Bi2SnO5 (Cmc21)
functional: GGA-PBEsol
strong-absorption onset (α = 10 μm⁻¹): 2.854 eV
reflectivity at 589 nm: 21.70 %
real refractive index (589 nm): 2.740
589 nm extinction coefficient: 0.100
real refractive index (193 nm): 2.532
193 nm extinction coefficient: 1.585

ordered Nb2WSi1.5Ge0.5 (Immm, #71)
functional: r2SCAN meta-GGA
E_f: -0.5 eV/atom

zircon-type HfSiO4, -1% (001) biaxial strain
functional: HSE06 hybrid DFT
a-axis lattice constant: 6.494 Å
unit-cell edge length c: 5.985 Å
ρ: 7.121 g/cm³
⟨dNN⟩: 1.696 Å
minimum first-shell coordination distance d_min of Hf: 2.085 Å
longest Hf–X distance (X = first-shell neighbor): 2.259 Å
measured: HfSiO4 (zircon-type tetragonal, I41/amd): a = 6.572, c = 5.963 Å (earlier structure determination); unstrained HfSiO4 (hafnon, zircon type, I41/amd): density 7 g/cm³

AlCd2AgSe4 (Pmm2, #25)
functional: PET-MAD-S 1.6 (machine-learned potential)
ΔE relative to the I-42m configuration: 63.05 meV/atom

Ge6SnSi3C6 (Pm), +2% biaxial strain in the (001) plane
functional: r2SCAN meta-GGA
V/N: 15 A^3/atom

hexagonal La2O2S, +4.5% (0001) biaxial strain
functional: optB86b-vdW
strain energy: 38.91 meV/atom
avg. in-plane stress (+ = tension): 6.573 GPa

Ti6CO2 (P-31m, #162)
functional: GGA-PBEsol
elastic constant C33: 343.5 GPa
elastic constant C44: 67.57 GPa
Poisson's ratio (Hill): 0.314
longitudinal wave velocity of the polycrystalline aggregate: 7.870 km/s
isotropic aggregate VS: 4.101 km/s
Debye characteristic temperature from elastic data: 595.2 K

Ag3Cd (Pm-3m)
functional: WC
density of states within about 0.2 eV of the Fermi energy: 0.267 states/eV per atom
mean magnitude of the group velocity on the Fermi surface: 12.75 10⁵ m/s

ordered Ge0.5Sn0.5OI (P4mm, #99)
functional: r2SCAN meta-GGA
density of states within about 0.2 eV of the Fermi energy: 0.339 states/eV per atom

Ga4Ca2Eu (Immm, #71)
functional: GGA-PBEsol
E_f: -0.5 eV/atom

Ni2Fe5Mn (Pmmm, #47)
functional: vdW-DF2
V/N: 12 A^3/atom

Cd4Au3 (I4/mmm, #139)
functional: r²SCAN+D3(BJ)-ATM+SOC
density of states within about 0.2 eV of the Fermi energy: 0.307 states/eV per atom

tetragonal WCaO4, +3% (100) biaxial strain
functional: LMBJ
calculated direct band gap: 5.164 eV

Sr2SiS4 (Ama2, #40)
functional: r2SCAN meta-GGA
remark: doubtful
electron effective mass: 0.67 mₑ

Bi2InZr2Hf4 (Amm2, #38)
functional: r2SCAN meta-GGA
ρ: 11.41 g/cm³
⟨dNN⟩: 2.923 Å
a-axis lattice constant: 4.052 Å
b-axis lattice constant: 13.31 Å
unit-cell edge length c: 7.715 Å
avg. NN distance at the In site (9 neighbors): 2.886 Å

Cu3CoSc4 (P4/mmm, #123)
functional: MACE-MPA-0 (machine-learned potential)
V/N: 17 A^3/atom